With r2SCAN, we obtain for the (10-10) surface of Tb6FeSb2 (space group P-62m) a work function of 3.08 eV.
With the study of a defect (r2SCAN+rVV10, against HSE06's band edges), we obtain for the hydrogen interstitial (H(i)) in AlSe (space group P63/mmc, no. 194) a defect's formation energy in mid-gap, under the growth that favours it of 1.03 eV.
With r2SCAN+rVV10, we obtain for CuAsO2 (space group Pbcm, no. 57) a shear modulus of 20 GPa and a Young's modulus of 49 GPa.
With HSE06, on the structure from r2SCAN+U, of the electrons alone, at long wavelengths, we obtain for CaNdNiTaO6 (space group P21) a birefringence of 0.031 and a refractive index of 2.063.
With r2SCAN, we obtain for the YNi2Si2(001) surface (space group I4/mmm, no. 139) (spin polarisation off) a surface energy of 1.89 J/m2.
Calculations on SrMg2Al2N4 (space group P4/m, no. 83) with an estimate of Ce³⁺'s light (PBEsol ΔSCF and a learned potential's force constants, scaled to measurement) yield an estimated energy of Ce³⁺'s 5d-4f emission of 2.12 eV.
Calculations on ZrMo2O8 (space group Pmn21) with HSE06 yield a volume of 18.3 Å³/atom. As measured, ZrMo2O8 (Pmn21) has a volume of 17.87 Å³/atom (diffraction).
Calculations on the MnPd15AsS15(112) surface (space group P1, no. 1) with r2SCAN yield a surface energy of 0.88 J/m2.